1. MoCr8, (101)-oriented slab, about 8 Å thick ({310} on the underlying cubic axes), with V for the outermost Cr: HSE theoretical band gap 0.00 eV
2. BaZn2InSn (P4/nmm, No. 129), (100) surface, 4.6 Å film: r2SCAN+SOC DOS within ~0.2 eV of EF 0.562 states/eV per atom
3. Ta6OsRu (C2/m, No. 12): optPBE-vdW theoretical band gap 0.00 eV
4. ordered PbSe0.5Te0.5 (Pmmn, No. 59), (100) surface, 17.7 Å film: HSE12 ionisation energy 4.95 eV
5. tribarium silicate (I4/mcm, No. 140), Au incorporated on the Si sublattice (AuSi), 1 in 4: r2SCAN+D4 total spin moment per cell 1 Bohr magnetons, largest local magnetic moment (spin contribution) 0.247 Bohr magnetons
6. YOCl (R-3m), S substituting for Cl, 1 in 8: rVV10 substitutional energy 3.23 eV
7. silicon phosphide (R3m, No. 160), 2D sheet, 2 layers: HSE06+D3 theoretical band gap 1.66 eV; vs experimental value: bulk SiP (Cmc21): band gap = 1.71 eV
8. BaCu2Al, (10-10) film, about 7 Å thick (on the ordered crystal's own axes): HSE theoretical band gap 0.00 eV
9. AgCu4In (F-43m, No. 216), neutral Cu antisite on the Ag site (CuAg), 24-atom cell: DFT-LDA DOS within ~0.4 eV of EF 0.345 states/eV per atom
10. Mo2Se3Te (Pm), W substituting for Mo (next to 2 Mo, 5 Se and 1 Te), 1 in 8: r²SCAN DOS within ~0.4 eV of EF 0.245 states/eV per atom
11. Pt5Al (P-62m, No. 189), (10-10) surface, 4.1 Å film: HSE theoretical band gap 0.00 eV
12. Co2HfSi2 (I4/mmm, No. 139), Ge incorporated on the Co sublattice (GeCo), 1 in 10: HSE DOS within ~0.4 eV of EF 0.326 states/eV per atom
13. Ti3GeO8 (Cmmm, No. 65), neutral vacancy on the Ti sublattice (VTi) (site 2 of 2), 24-atom cell: mBJ total spin moment per cell 4 Bohr magnetons, largest local magnetic moment (spin contribution) 0.897 Bohr magnetons
14. SrNiF4, (010)-oriented slab, about 7 Å thick (on the ordered crystal's own axes): HSE12s (remark: not the ground state) ionisation energy 8.89 eV
15. ScPtPdZn (I-4m2, No. 119): OFR2 DOS within ~0.4 eV of EF 0.408 states/eV per atom
16. In2Ge (Fm-3m), (110) surface, 9.5 Å film: WC (remark: doubtful: it includes the strain energy of another functional's geometry) E_surf 0.52 J m-2